ordered Cd0.25Zn0.75O (R-3m) / LMBJ / calculated bandgap 2.23 eV [measured: Cd0.25Zn0.75O (alloy, P63mc): band gap 2.46 eV (film, near-band-edge luminescence)]
NaBe4P3 (R-3m) / r²SCAN+rVV10 (remark: doubtful: it includes the strain energy of another functional's geometry) / E_f -0.43 eV/atom
copper scandium chloride CuScCl4 (I-4) / HLE16 / mean electronic dielectric constant ε_∞ 2.932 / mean long-wavelength refractive index 1.712 / Δn (n_e − n_o) 0.098
Ag2 Pb1 S3 Se1 Si1 (P1) / GGA-PBEsol / m_e* 0.50 mₑ
Pb2 S1 Sn1 Te2 (P3m1), -0.8% biaxial strain in the (0001) plane / r²SCAN / total energy per atom referenced to zero strain 0.861 meV per atom / average in-plane normal stress (+ tensile, − compressive) -0.556 GPa
ordered Ga0.25Al0.75P0.5Sb0.5 (R3m) / PET-MAD-S 1.6 (machine-learned potential) / mean atomic volume 24.7 A^3/atom
strontium magnesium selenide SrMgSe2 (R-3m), +1% biaxial strain in the (0001) plane / SCAN / calculated bandgap 2.81 eV
ordered In0.5Ga0.5S0.75Se0.25 (R3m), -1% biaxial strain in the (0001) plane / rVV10 / mean atomic volume 25.4 A^3/atom
Sn7Ge9 (P3m1) / HSE06 / mean atomic volume 28.1 A^3/atom
S1 Se5 Ti3 (P3m1) / HSE06+D3(BJ) / bulk modulus B 47 GPa
calcium niobium oxide CaNb2O6 (C2/m) / GGA-PBEsol / mean long-wavelength refractive index 2.072 [measured: CaNb2O6 (fersmite, Pbcn): refractive index 2.07 (single crystal, least principal value)]
calcium niobium oxide Ca2Nb2O7 (C2/m) / vdW-DF-cx (remark: doubtful) / hole effective mass m_h* harmonically averaged over directions 1.792 mₑ
zirconium hafnium niobium nitride ZrHfNbN3 (P3m1), -2.25% biaxial strain in the (0001) plane / r²SCAN / strain along the (0001) plane normal 2.123 %
hafnium nitride Hf4N (Pm-3m), -2.25% uniaxial strain along [001], other dimensions held / PET-OMat-S (machine-learned potential) / minimum optical phonon frequency ω_min at the Γ point (imaginary modes negative) 110.7 cm^-1
intermetallic MoCoRh5Al (Pmmm) / HSEsol / DOS near E_F (about ±0.2 eV) 0.361 states/eV per atom
Br5 I1 Li2 Te1 (Cm), -1% uniaxial strain along [100] / ωB97X / calculated bandgap 6.69 eV
Cd3 Pb1 S1 Se3 (Pmm2) / GGA-PBEsol (remark: without LO-TO splitting) / top zone-centre optical mode 254 cm^-1
LaRhAl4Si2 (P4/mmm) / PET-OMat-S (machine-learned potential) (remark: without LO-TO splitting) / top zone-centre optical mode 426 cm^-1
Ca1 Mg1 O6 Sc1 W1 (Cm) / SevenNet-l3i5 (machine-learned potential) / mean atomic volume 12.1 A^3/atom
calcium tungsten oxide CaWO4 (I41/a), -0.75% biaxial strain in the (001) plane / r²SCAN (remark: without LO-TO splitting) / top zone-centre optical mode 929 cm^-1 [measured: unstrained CaWO4 (I41/a): highest zone-centre phonon 910 cm⁻¹ (spontaneous Raman)]
ordered Cd0.2Hg0.8S0.2Te0.8 (Imm2), on the lattice of MgHg4STe4 / r²SCAN / mean nearest-neighbour distance 2.752 Å / Cd-site bond length averaged over the 4 nearest neighbours 2.701 Å
Cl2 Se1 Te1 Zr1 (Cm) / vdW-DF3-opt1 / E_f -1.36 eV/atom
CH2N4 (P1) / rev-vdW-DF2 / minimum optical phonon frequency ω_min at the Γ point (imaginary modes negative) 127.6 cm^-1
CuAu-ordered GaAlN2 (P-4m2) / r²SCAN / a-axis length 3.140 Å / unit-cell edge length c 4.425 Å / ρ_calc 4.745 g cm⁻³ / mean nearest-neighbour distance 1.906 Å / d_min(Ga–any atom) 1.951 Å
yttrium indium aluminum nitride YIn2AlN4 (Cmmm) / GGA-PBEsol / G_VRH 102.7 GPa / Hill-averaged Young's modulus 260.6 GPa / ν_H 0.269 / longitudinal acoustic velocity (polycrystalline average) 6.817 km/s / speed of sound (shear waves, polycrystal) 3.830 km/s
ZrSiC2 (P3m1), at 5 GPa / GGA-PBEsol / mean atomic volume 12.8 A^3/atom
magnesium tantalum nitride Mg2TaN3 (Cmc21) / GGA-PBEsol / bulk modulus B 123 GPa
magnesium calcium fluoride MgCa2F6 (P-31m), +1.5% uniaxial strain along [0001] / r²SCAN / calculated lowest direct bandgap 7.707 eV
2H-NbSe2 (P63/mmc), +3% shear strain between [1-100] and [0001] / rVV10 / minimum optical phonon frequency ω_min at the Γ point (imaginary modes negative) 14.98 cm^-1
intermetallic MgZnSn (P63mc) / GGA-PBEsol / ρ(300 K) 24.4 μΩ cm
titanium zirconium tin sulfide TiZrSnS6 (Cm), +0.8% biaxial strain in the (001) plane / HSE06+D3(BJ) / mean atomic volume 20.9 A^3/atom
Bi2OSe2 (C2/m) / r²SCAN+rVV10 / calculated bandgap 1.11 eV